When Li2Bi4I (R-3m) is calculated with r2SCAN+rVV10, the density is 7.57 g/cm³, the energy above competing phases is 129 meV/atom, the cohesive energy is 2.51 eV/atom and the states at Fermi level is 0.39 per eV per atom.

When CsV14S4 (P4/mmm) is calculated with GGA-PBEsol, the magnetic moment is 0.00 μB per atom.

We ran r²SCAN on Rb2CdO2 (I4/mmm) and found that its formation energy is -1.20 eV per atom.

We ran r²SCAN on the (0001) surface of Ti2TaGa2C2 (P-3m1) (slab: large) and found that its adsorption energy of CO by r2SCAN is -0.57 eV.

When Tl2CuVTe4 (Fddd) is calculated with r2SCAN+rVV10, the magnetic moment is 0.00 μB per atom.

Experimentally, ZrSnS3 (Pnma) has a band gap of 1.21 eV (powder, optical measurement). We ran DD-r2SCANH with spin-orbit coupling on ZrSnS3 (Pnma) and found that its computed band gap is 1.70 eV.

When Fe4CoAs4 (I4/m) is calculated with r²SCAN, the bulk modulus is 84 GPa.

We ran r2SCAN+rVV10 on Rb2AgVTe4 (Fddd) and found that its formation energy is -0.71 eV per atom.

When a neutral vacant N site in BaZrN2 (P4/nmm) (nitrogen chemical potential at its upper limit) is calculated with GGA-PBEsol, the formation energy is 2.64 eV.

We ran the study of a defect in DD-RSH-CAM (with r2SCAN+rVV10's lattice and size correction) on a vacant Br site in strontium bromide (P-3m1) and found that its anion vacancy's donor level below the conduction-band bottom, by DD-RSH-CAM is 2.13 eV, its defect's acceptor level by DD-RSH-CAM, above the valence-band top is 6.60 eV and its defect's deepest level by DD-RSH-CAM, from the nearer band edge is 2.13 eV.

When Rb3Mg2Cl7 (I4/mmm) is calculated with r²SCAN, the formation energy is -2.24 eV per atom.

We ran r2SCAN+rVV10 on the TlSbO3 (111) surface (Fd-3m) and found that its surface energy is 1.10 J/m².